Calculated properties

## KC3O4N3 (space group P21/m)
HSE06 results
calculated direct gap Eg^dir: 4.38 eV

## Cr2Rh3 (space group I4/mmm), (107) surface
r2SCAN results
E_surf: 2.18 J/m^2

## Li2CdSnSe4 (space group I-42m)
r²SCAN+rVV10 results
mass per unit volume: 4.53 g/cm3
signed distance to the hull of all other phases (positive above): -18 meV atom⁻¹
cohesive energy per atom: 3.26 eV per atom
observed: Li2CdSnSe4 (orthorhombic): density = 4.511 g/cm³ (calculated from X-ray cell)

## LiMgVO4 (space group Cmcm)
HSE06 results
calculated VBM–CBM gap: 5.06 eV
observed: band gap = 3.43 eV (powder, UV-Vis diffuse reflectance)

## Hf3ZrC4 (space group Pm-3m)
PBEsol results
net spin moment: 0.00 μ_B/atom

## half-Heusler ZrNiBi, (1 0 0) slab, no spin
r²SCAN+rVV10 results
E_surf: 1.26 J/m^2

## TaPd2 (space group Immm), (110) surface
r2SCAN results
E_vac − EF: 4.78 eV

## MnPt3 (space group I4/mmm)
r2SCAN results
max. atomic moment: 4.02 Bohr magnetons
saturation magnetization: 0.00 T
magnitude of the spin polarization at the Fermi level: 0.00 %
FM stabilisation energy against the most favourable competing order: -90 meV per magnetic atom
observed: MnPt3 (Cu3Au (L1_2) type, Pm-3m): saturation magnetisation = 0.804 T (80 K); MnPt3 (Cu3Au type, Pm-3m): ordered moment = 3.64 μB (for Mn)